Simulation summary

r2SCAN run on hexagonal Zr₂Cu (P6₃/mmc, hexagonal) finished: formation energy per atom = 0.0 eV/atom [experiment: Zr2Cu (I4/mmm): formation enthalpy = -33 kJ/mol, or -0.114 eV per atom (by calorimetry)]
r2SCAN run on LaAl2Si2 (P-3m1) finished: formation energy per atom = -0.5 eV/atom
PBEsol run on cubic Rb₂AgIrF₆ (Fm3̄m, cubic) finished: formation energy per atom = -1.9 eV/atom
HSE06 run on trigonal CsBe₂Br₂F₃ (P3̄m1, trigonal) finished: formation energy per atom = -2.6 eV/atom
r2SCAN run on NbCuAl (Imma) finished: formation energy per atom = -0.4 eV/atom
HSE06 run on cubic TlAlO₂ (P2₁3, cubic) finished: formation energy per atom = -2.2 eV/atom
r2SCAN run on UO2F2 (R-3m) finished: formation energy per atom = -3.5 eV/atom [experiment: formation enthalpy = -1653.5 kJ/mol (single crystal, 298.15 K, solution calorimetry)]
PBE run on rhombohedral Tl₃GaF₆ (R3̄, rhombohedral) finished: formation energy per atom = -2.2 eV/atom
r2SCAN run on hexagonal BaOs₂O₆ (P6₃/mcm, hexagonal) finished: formation energy per atom = -1.7 eV/atom
r2SCAN run on tetragonal HgV₄O₈ (I4/m, tetragonal) finished: formation energy per atom = -2.4 eV/atom
PBE run on trigonal lithium zirconium nitride (P3̄m1, trigonal) finished: formation energy per atom = -1.1 eV/atom
r2SCAN+rVV10 run on monoclinic Ra₂GaF₇ (C2/m, monoclinic) finished: formation energy per atom = -3.7 eV/atom
PBE run on monoclinic LaPtBr (P2₁/c, monoclinic) finished: formation energy per atom = -1.4 eV/atom
r2SCAN run on rhombohedral K₂Au₃ (R3̄m, rhombohedral) finished: formation energy per atom = -0.3 eV/atom
PBE run on orthorhombic SrMnF₄ (Cmc2₁, orthorhombic) finished: formation energy per atom = -3.1 eV/atom
r2SCAN run on Eu2YbAs2 (R-3) finished: formation energy per atom = -1.4 eV/atom
r2SCAN run on orthorhombic Ba₂HfTiO₆ (Amm2, orthorhombic) finished: formation energy per atom = -3.5 eV/atom
r2SCAN run on hexagonal LiMo₃Te₃ (P6₃/m, hexagonal) finished: formation energy per atom = -0.4 eV/atom
r2SCAN run on tetragonal SrPt₃P (P4/nmm, tetragonal) finished: formation energy per atom = -0.9 eV/atom
r2SCAN+rVV10 run on Mn2FeCl7 (P1) finished: formation energy per atom = -1.4 eV/atom
r2SCAN+rVV10 run on hexagonal La₂NS (P6₃/mmc, hexagonal) finished: formation energy per atom = -2.0 eV/atom
r2SCAN+rVV10 run on monoclinic NaAgHgCl₅ (Cc, monoclinic) finished: formation energy per atom = -1.0 eV/atom
r2SCAN+rVV10 run on monoclinic RaSrAt₄ (P2₁/m, monoclinic) finished: formation energy per atom = -1.7 eV/atom
r2SCAN run on tetragonal Nb₄O₅ (I4̄m2, tetragonal) finished: formation energy per atom = -2.4 eV/atom
HSE06 run on hexagonal PbThF₆ (P6̄m2, hexagonal) finished: formation energy per atom = -3.5 eV/atom
PBE0 run on Ba2SrWO6 (C2/m) finished: formation energy per atom = -2.8 eV/atom
r2SCAN run on tetragonal BeSi₂B₂ (P4̄m2, tetragonal) finished: formation energy per atom = 0.0 eV/atom
HSE06 run on cubic Tl₃TaS₄ (I4̄3m, cubic) finished: formation energy per atom = -0.8 eV/atom
r2SCAN run on hexagonal Th₂CdAl₃ (P6/mmm, hexagonal) finished: formation energy per atom = -0.4 eV/atom
r2SCAN+rVV10 run on rhombohedral Ca₂Pt₃O₈ (R3̄m, rhombohedral) finished: formation energy per atom = -1.6 eV/atom
r2SCAN run on orthorhombic calcium metaniobate (Pmc2₁, orthorhombic) finished: formation energy per atom = -3.1 eV/atom [experiment: CaNb2O6 (Pbcn): formation enthalpy = -2664 kJ/mol, or -3.068 eV/atom (powder, 298.15 K)]
PBE run on cubic LiScAl₂ (F4̄3m, cubic) finished: formation energy per atom = -0.2 eV/atom